DFT results

* cubic CaTiO3 (Pm-3m), at 3 GPa: GW (G0W0@PBE) computed direct gap E_g,dir 3.904 eV; vs measured: CaTiO3 (orthorhombic perovskite, Pnma) at ambient pressure: smallest direct gap = 3.5 eV (Gamma-Gamma, approximate)
* NiAs-type nickel(II) sulfide: RPBE (remark: without LO-TO splitting) highest-frequency Γ mode without LO–TO splitting 283 cm-1; vs measured: NiS (R3m): highest zone-centre phonon = 370 cm⁻¹ (Raman)
* intermetallic Nb₃Mn₃Al₂ (R3m, no. 160): rSCAN (remark: doubtful: it includes the strain energy of another functional's geometry) E_form -0.15 eV/atom
* Ti₂CN (Pmm2, no. 25), uniaxial [010] strain of +0.8%: DFT-r2SCAN atomic volume 10.3 Å³ per atom
* tin carbide (Sn₂C) (I4₁/amd, no. 141): PBE+D3(BJ) computed band gap 0.00 eV
* intermetallic Zr₄CoCu (I422, no. 97): MACE-MPA-0 (machine-learned potential) shear modulus (VRH average) 22.30 GPa, Hill-averaged Young's modulus 62.75 GPa, C11 142.5 GPa, C12 116.7 GPa, C13 86.03 GPa, C33 151.8 GPa
* NbMoSe₃Te (P3m1, no. 156): vdW-DF-cx atomic volume 22.2 Å³ per atom
* manganese cobalt germanide (MnCoGe) (P6₃/mmc, no. 194), ε_biax = -2% in the (0001) plane: DFT-PBEsol length of lattice vector a 3.942 Å, lattice parameter c 5.076 Å, ρ 9.066 g cm⁻³, nearest-neighbor distance averaged over all atoms 2.363 Å, shortest bond length from Co to its first coordination sphere 2.276 Å, distance from Co to its farthest first-shell neighbor 2.606 Å; vs measured: MnCoGe (hexagonal Ni2In-type, P63/mmc): a = 4.087, c = 5.316 Å (X-ray diffraction)
* titanium vanadium silicide (TiVSi₄) (P2/c, no. 13), uniaxial [100] strain of -2%: DFT-r2SCAN atomic volume 13.1 Å³ per atom
* bismuth ferrite (R3c, no. 161), opposite spins on successive (0001) layers: LDA+U (remark: doubtful: it includes the strain energy of another functional's geometry) ΔE relative to the FM-initialized calculation -297.0 meV per Fe atom
* gallium aluminum phosphide (Ga₂AlP₃) (Cm, no. 8): DFT-PBEsol ρ 3.550 g cm⁻³, nearest-neighbor distance averaged over all atoms 2.357 Å, length of lattice vector a 6.673 Å, b 11.56 Å, lattice parameter c 6.673 Å, interaxial angle β in the conventional cell 109.5 degrees
* NbSe2, sheet: DFT-PBEsol length of lattice vector a 3.420 Å, nearest-neighbor distance averaged over all atoms 2.587 Å, thickness excluding van der Waals radii 3.343 Å
* YZnSn (Imma): RPBE (remark: doubtful: it includes the strain energy of another functional's geometry) E_form -0.40 eV/atom
* Co3NiSi4 (R3), +1.2% uniaxial strain along [0001]: DFT (LDA) length of lattice vector a 6.158 Å, lattice parameter c 7.694 Å, ρ 6.857 g cm⁻³, nearest-neighbor distance averaged over all atoms 2.292 Å, shortest bond length from Ni to its first coordination sphere 2.309 Å, distance from Ni to its farthest first-shell neighbor 2.700 Å
* gadolinium nickel aluminum oxide (Gd₂NiAlO₆) (P4/mmm, no. 123), pressure: 4.5 GPa: DFT-PBE (remark: doubtful) total magnetic moment per atom 1.44 μ_B/atom
* intermetallic ThGa (Pnma, no. 62), uniaxial [001] strain of +1.5%: DFT-PBEsol near-Fermi-level density of states (DOS, window half-width ≈ 0.4 eV) 0.882 states/eV per atom, E_strained − E_unstrained 2.120 meV atom⁻¹, longitudinal stress in uniaxial tension (+) or compression (−) 1.805 GPa
* lead tin hafnium oxide (Pb₂SnHfO₆) (R3m, no. 160): SevenNet-l3i5 (machine-learned potential) atomic volume 14.5 Å³ per atom
* manganese lead chloride (MnPbCl₆) (R3, no. 146): DFT (LDA) (remark: doubtful: it includes the strain energy of another functional's geometry) E_form -1.11 eV/atom
* TiSiC₂ (Cm, no. 8), pressure: 2 GPa: HSEsol computed direct gap E_g,dir 1.663 eV
* zirconium titanium oxide (ZrTi₃O₈) (Cmmm, no. 65), +4.5% [100]/[010] shear strain: DFT (LDA) (remark: without LO-TO splitting) highest-frequency Γ mode without LO–TO splitting 808 cm-1
* intermetallic Mn₆IrPt (P6̄m2, no. 187), ε_biax = +1% in the (0001) plane: DFT-PBE density of states at the Fermi energy 0.795 states/eV per atom, E_strained − E_unstrained 4.044 meV atom⁻¹, average of the two in-plane principal stresses (tension taken as positive) 5.330 GPa
* Ga2SeS (P-6m2): PET-OMat-S+D3(BJ) (machine-learned potential) (remark: without LO-TO splitting) highest-frequency Γ mode without LO–TO splitting 337 cm-1; vs measured: GaSe0.5S0.5 (alloy, layered hexagonal, P63/mmc): highest zone-centre phonon = 340 cm⁻¹ (Raman spectroscopy)
* BST50 (P4mm, no. 99): DFT-PBEsol atomic volume 12.3 Å³ per atom
* β-Sn (I41/amd), -0.8% uniaxial strain along [110]: GFN1-xTB (tight binding) E_strained − E_unstrained 0.332 meV atom⁻¹, longitudinal stress in uniaxial tension (+) or compression (−) -0.604 GPa
* wurtzite CdTe (P63mc): Stillinger-Weber (force field) atomic volume 34.0 Å³ per atom; vs measured: CdTe (F-43m): volume = 34.01 Å³/atom (diffraction)
* lead iron iodide (Pb₂FeI₆) (Fm3̄m, no. 225): DFT (LDA) ρ 7.473 g cm⁻³, nearest-neighbor distance averaged over all atoms 2.761 Å, length of lattice vector a 10.31 Å, ⟨d_NN⟩ (Pb site, 12-fold coordination) 3.644 Å
* niobium titanium oxide (NbTi₃O₈) (C222, no. 21), ε_biax = -1% in the (001) plane: DFT-PBE atomic volume 12.0 Å³ per atom
* barium europium silicide (BaEuSi₄) (P3̄m1, no. 164): DFT-PBE (remark: without LO-TO splitting) highest-frequency Γ mode without LO–TO splitting 407 cm-1
* ZnCl2 (Pnnm): DFT (LDA) atomic volume 19.3 Å³ per atom; vs measured: ZnCl2 (P21/c): volume = 25.33 Å³/atom (diffraction)
* cadmium mercury telluride (CdHg₂Te₃) (C2, no. 5), +1.5% strain along the [100] axis, no transverse cell relaxation: PBE+D4 conduction-band effective mass 0.35 m_0
* ZrSnSSe₃, ultrathin sheet: DFT-PBE nearest-neighbor distance averaged over all atoms 2.595 Å, thickness excluding van der Waals radii 3.182 Å, length of lattice vector a 3.770 Å, b 6.822 Å, ⟨d_NN⟩ (Zr site, 6-fold coordination) 2.691 Å
* Sc₂Bi₂AsCl (P3m1, no. 156), lattice fixed to that of Lu₂Bi₂AsCl: r²SCAN+D3(BJ) nearest-neighbor distance averaged over all atoms 2.890 Å, average first-shell bond length around the Sc site 3.133 Å